{"formula": "(110) bcc Cr surface", "case": "4.0 Å film", "xc": "PBEsol", "remark": "doubtful", "E_vac − E_F [eV]": 4.73, "expt.": "Cr (α, bcc, Im-3m): work function 4.5 eV"}
{"formula": "(11-20) IrRu surface", "sg": "No. 187", "case": "9.5 Å film", "xc": "MACE-MPA-0 (machine-learned potential)", "surface energy σ [J/m2]": 3.15}
{"formula": "CuPt-ordered InGaSb2", "sg": "R3m", "case": "S substituting for Sb (next to 3 Ga and 1 In), 1 in 14", "xc": "LDA", "substitution energy [eV]": 0.06}
{"formula": "LuH2", "sg": "I4/mmm", "case": "neutral H interstitial, under -2% of biaxial strain in the (001) plane, 24-atom cell, H-rich", "xc": "LAK", "remark": "doubtful: it includes the strain energy of another functional's geometry", "defect formation energy [eV]": -0.22}
{"formula": "monoclinic GaInO3", "sg": "No. 12", "xc": "PET-MAD-S 1.6 (machine-learned potential)", "V/N [Å³ per atom]": 12.3, "expt.": "GaInO3 (P63/mmc): volume 11.42 Å³/atom (diffraction)"}
{"formula": "In2SeS", "sg": "No. 160", "case": "2D sheet, 1 layer", "xc": "optB88-vdW", "remark": "doubtful", "electron affinity [eV]": 4.97}
{"formula": "zeta′-SnAu5", "case": "Sb substitutional on Sn, 1 in 4", "xc": "PBE", "remark": "doubtful", "electronic DOS in a window of about ±0.4 eV centered on the Fermi energy [states/eV per atom]": 0.262}
{"formula": "Sn2PtS3Se3", "case": "neutral Se vacancy (site 1 of 3) in a sheet, 27-atom cell, from the pure elements", "xc": "MACE-MPA-0 (machine-learned potential)", "defect formation energy [eV]": 1.33}
{"formula": "Ru4LaCe", "sg": "No. 216", "case": "Ba substitutional on Ce, 1 in 4", "xc": "PET-OMat-S (machine-learned potential)", "substitution energy [eV]": 2.58}
{"formula": "BPS4", "sg": "No. 82", "xc": "PBEsol", "Debye temperature Θ_D from the average sound velocity [K]": 415.5}
{"formula": "(111) cuprite Cu2O surface", "case": "9.8 Å film", "xc": "PBEsol", "ionization potential [eV]": 4.89, "expt.": "ionisation energy 5.78 eV ((111) face, 90 K, 6 eV laser photoemission)"}
{"formula": "InGaN2", "sg": "P3m1", "case": "(11-20) surface, 6.7 Å film", "xc": "PBE+D3(BJ)", "ionization potential [eV]": 5.37}